DFT results

crystal & space group & case & measured & theory & IP [eV] \\
\hline
Mg₃PtO₂(BO₃)₂ & No. 12 & (111) surface, O-terminated, with half a layer of Mg₂B₂, 2 O, O and MgPt beneath, from the bulk band edges & - & r2SCAN & 6.89 \\
Ba₂FeTaO₆ & No. 225 & (100) surface, FeTaO₄-terminated, with Ba₂O₂ beneath, from the bulk band edges & - & HSE06 & 7.39 \\
C₁₈H₁₀CuN₄O₄ & No. 2 & (01-1) surface, terminated by H (out of CuCONH), with CH, CH (out of C₂H), C (out of C₂H), N, C, CuCON (out of CuCONH) and C beneath, from the bulk band edges & - & r2SCAN+rVV10 & 5.56 \\
PtSe2 & Pbca & (001) surface, ending in Se over Pt, from the bulk band edges & - & r2SCAN+rVV10 & 5.17 \\
orthorhombic SrSnO₃ & No. 62 & (100) surface, O-terminated, with SrSnO beneath, from the bulk band edges & SrSnO3 (Pnma): ionisation energy 7.923 eV (film, 11 nm, in situ UPS) & r2SCAN & 6.84 \\
(NH₄)₂VOF₄ & No. 33 & (100) surface, terminated by half a layer of H, with NH₂ (out of NH₂V), O, 2 F (out of HF₂), H (out of HF₂), V (out of NH₂V), H, H, half a layer of H and H beneath, from the bulk band edges & - & HSE06 & 6.39 \\
AgScCr₂O₈·2H₂O & No. 2 & (010) surface, H-terminated, with half a layer of O₂H₂ and O beneath, from the bulk band edges & - & r2SCAN & 6.27 \\
CoMoF₆ & No. 148 & (01-12) surface, terminated by half a layer of F, with 2 F and CoMo beneath, from the bulk band edges & - & HSE06 & 7.76 \\
AgZn₂AlSe₄ & No. 121 & (110) surface, AgAlSe₂-terminated, with Se beneath, from the bulk band edges & - & HSE06 & 6.21 \\
Sr3Hf2O7 & Ccce & (001) surface, ending in 2 O over Sr3Hf2O3, from the bulk band edges & - & r2SCAN & 6.06 \\
TeF₄ & No. 19 & (100) surface, F-terminated, with F and TeF beneath, from the bulk band edges & - & r2SCAN+rVV10 & 8.17 \\
C₈H₈Cu₂N₈ & No. 14 & (011) surface, N-terminated, with N₂H beneath, from the bulk band edges & - & HSE06 & 6.56 \\
WO₃ & No. 129 & (101) surface, terminated by half a layer of O, with O beneath, from the bulk band edges & - & r2SCAN & 8.75 \\
Sb₄(P₂Se₆)₃ & No. 14 & (100) surface, terminated by 2 Se, with Se beneath, from the bulk band edges & - & r2SCAN+rVV10 & 5.62 \\
InAl₂Sb₃ & No. 9 & (010) surface, InAlSb₂-terminated, with Al₂Sb₂ beneath, from the bulk band edges & - & r2SCAN+rVV10 & 4.95 \\
ZnGa₂SiAs₄ & No. 121 & (110) surface, ZnSiAs₂-terminated, with Ga₂As₂ beneath, from the bulk band edges & - & r2SCAN & 5.26 \\
NaMo₆Cl₁₃ & No. 2 & (100) surface, Na-terminated, with Cl beneath, from the bulk band edges & - & r2SCAN+U+rVV10 & 6.91 \\
Ge₃TeSe₂ & No. 156 & (10-10) surface, terminated by half a layer of GeTe, with GeSe beneath, from the bulk band edges & - & r2SCAN+rVV10 & 4.67 \\
ZnGaON & No. 29 & (010) surface, ZnO-terminated, with GaN beneath, from the bulk band edges & - & r2SCAN & 5.73 \\
SrCuV₂O₇ & No. 62 & (101) surface, terminated by 2 O, with Cu (out of CuV), V (out of CuV), 2 O and 2 O beneath, from the bulk band edges & - & HSE06 & 8.96 \\
Zn₃TeSe₂ & No. 9 & (101) surface, Zn-terminated, with ZnTeSe₂ beneath, from the bulk band edges & - & r2SCAN+rVV10 & 5.65 \\
SrSc2O4 & Cmcm & (001) surface, ending in SrO over O, from the bulk band edges & - & r2SCAN & 4.00 \\
AgIn₂AsS₂ & No. 119 & (100) surface, AgIn₂AsS₂-terminated, with AgIn₂AsS₂ beneath, from the bulk band edges & - & r2SCAN+rVV10 & 5.38 \\
Mg₂CdZnS₄ & No. 121 & (110) surface, CdZnS₂-terminated, with S beneath, from the bulk band edges & - & r2SCAN & 6.83 \\
Fe₄O(PO₄)₂ & No. 14 & (100) surface, Fe-terminated, with O, O, FeO₂, FeO₂P, P, O and FeO beneath, from the bulk band edges & - & r2SCAN+U & 4.85 \\
nowackiite (Cu₆Zn₃As₄S₁₂) & - & (10-11) surface, S-terminated, with Cu and Zn beneath, from the bulk band edges & - & HSE06 & 6.28 \\
EuAl₃(BO₃)₄ & No. 5 & (110) surface, O-terminated, with O, B and EuO beneath, from the bulk band edges & - & HSE06 & 7.89 \\
La₂O₂Te & No. 139 & (103) surface, O-terminated, with La₂Te beneath, from the bulk band edges & - & HSE06 & 4.41 \\
Zn₂SnGeAs₄ & No. 82 & (101) surface, terminated by half a layer of Zn, with As beneath, from the bulk band edges & - & r2SCAN & 4.97 \\
MgP₂ & No. 96 & (100) surface, P-terminated, with P and Mg beneath, from the bulk band edges & - & HSE06 & 5.41 \\
monoclinic InSe & C2/m & (001) surface, ending in Se over In, from the bulk band edges & - & r2SCAN+rVV10 & 5.50 \\
Na2O2·8H2O & C2/c & (001) surface, ending in OH2 (out of O2H3) over H, from the bulk band edges & - & r2SCAN+rVV10 & 5.15 \\